First-principles data

[r2SCAN+U+rVV10] monoclinic Cu(CO)(HF)(BF4) [P21/m]: volume = 12.1 Å³/atom
[DFT (r2SCAN)] tetragonal C4Sc3 [P4/mnc]: volume = 12.1 Å³/atom
[optB86b-vdW] monoclinic BiInS2 [P21/m]: volume = 26.2 Å³/atom
[DFT (r2SCAN)] monoclinic Al2Mo2Nb3Tc [C2]: volume = 16.0 Å³/atom
[r2SCAN+rVV10] anti-La2O3-type Mg3Sb2: volume = 25.9 Å³/atom; vs expt.: volume 26.18 Å³/atom (diffraction)
[hybrid DFT (HSE06)] cubic Fr2Mg2O12S3 [P213]: volume = 14.3 Å³/atom
[r2SCAN+U] tetragonal Al2MoO6 [P42/mnm]: volume = 9.6 Å³/atom
[DFT (r2SCAN)] orthorhombic GeMg [Pnma]: volume = 19.9 Å³/atom